Formula & Symmetry & Case & Theory & Remark & Cell volume per atom [Å^3/atom] & observed \\
\hline
CaNiO$_2$ & P4/mmm & - & WC & - & 11 & - \\
Cu$_2$MgGeSe$_4$ & I-4 & - & SG4 & - & 22 & - \\
SrNiPb2 & Cmcm & at 3 GPa & r²SCAN & - & 25 & - \\
PdGa$_2$F$_8$ & C2/m & pressurized to 2 GPa & rev-vdW-DF2 & - & 12 & - \\
Mg$_2$Ni$_2$Si$_3$ & C2/m & under uniaxial strain of +1% in the [100] direction & r²SCAN & - & 14 & - \\
Sr$_2$TeSeV$_4$O$_{16}$ & C2/m & under uniaxial strain of +0.5% in the [100] direction & PBEsol & - & 15 & - \\
PuIr$_2$Si$_2$ & P4/nmm & - & MACE-MPA-0 (machine-learned potential) & not the ground state & 17 & - \\
Sc$_2$SnSb & Cmcm & - & HSE06 & - & 24 & - \\
PuB12 & Fm-3m & +1% uniaxial strain along [001] & PBEsol & - & 8 & - \\
Ru$_9$Ni & P-6m2 & (0001) biaxial strain, ε = -3.6% & r²SCAN & - & 13 & - \\
TiMn & P4/nmm & - & PBEsol & - & 13 & - \\
C4H4N2O3 & P-1 & at 6 GPa & HSE06+D3 & - & 7 & C4H4N2O3 (P-1) at ambient pressure: volume = 9.08 Å³/atom (150 K, diffraction) \\
AgCu$_3$Zn$_4$ & P4/mmm & under uniaxial strain of +1.5% in the [001] direction & PBEsol & - & 13 & - \\
cubic K$_2$SnI$_6$ & - & - & PBEsol & - & 41 & - \\
Ta6PdGa & Pm-3 & - & PBEsol & - & 17 & - \\
RuPtP & F-43m & - & LDA & - & 14 & - \\
LaLuAu2O6 & R32 & - & BEEF-vdW & - & 14 & - \\
Pb2LaBiO6 & C2/m & - & SOGGA & - & 16 & - \\
CO$_2$ & R-3c & pressurized to 3 GPa & PET-OMAD-S+D3(BJ) (machine-learned potential) & - & 12 & CO2 (Pa-3) at ambient pressure: volume = 14.82 Å³/atom (150 K, diffraction) \\
Zr$_2$Nb$_3$CrN$_6$ & P3m1 & AFM stacking of FM (10-10) layers & PBEsol & - & 11 & - \\
Ba$_2$LaTaO$_6$ & P2$_1$/c & (010) biaxial strain, ε = +1.2% & r²SCAN & - & 16 & - \\
PdNi$_3$B$_2$ & Fmm2 & - & PBEsol & - & 9 & - \\
Hf$_2$Cu$_2$PbSiAs$_2$ & P-4m2 & - & PET-OMat-S (machine-learned potential) & - & 18 & - \\
TaNi$_7$ & P-6m2 & - & LDA & - & 11 & - \\
Ni12AlP3 & P4/mmm & +1.6% biaxial strain in the (100) plane & PBEsol & - & 11 & - \\
Pb$_2$CdSeTe$_2$ & I4/mmm & - & r²SCAN & - & 32 & - \\
Pb$_5$Sn$_2$Te$_7$ & Immm & Immm ordered phase, 29% dissimilar pairs & GFN1-xTB (tight binding) & - & 29 & - \\
InGa$_5$P$_2$Sb$_4$ & P3m1 & pressurized to 2 GPa & SG4 & - & 26 & - \\
TiN & Pm-3m & - & r²SCAN & - & 12 & TiN (Fm-3m): volume = 9.51 Å³/atom (diffraction) \\
IrNiCoCu & P3m1 & - & LDA & - & 12 & - \\
C6H2F4O2 & P21/c & at 1 GPa & rVV10 & - & 10 & - \\
TiFe4Ir & F-43m & -1.2% uniaxial strain along [001] & MACE-MPA-0 (machine-learned potential) & - & 13 & - \\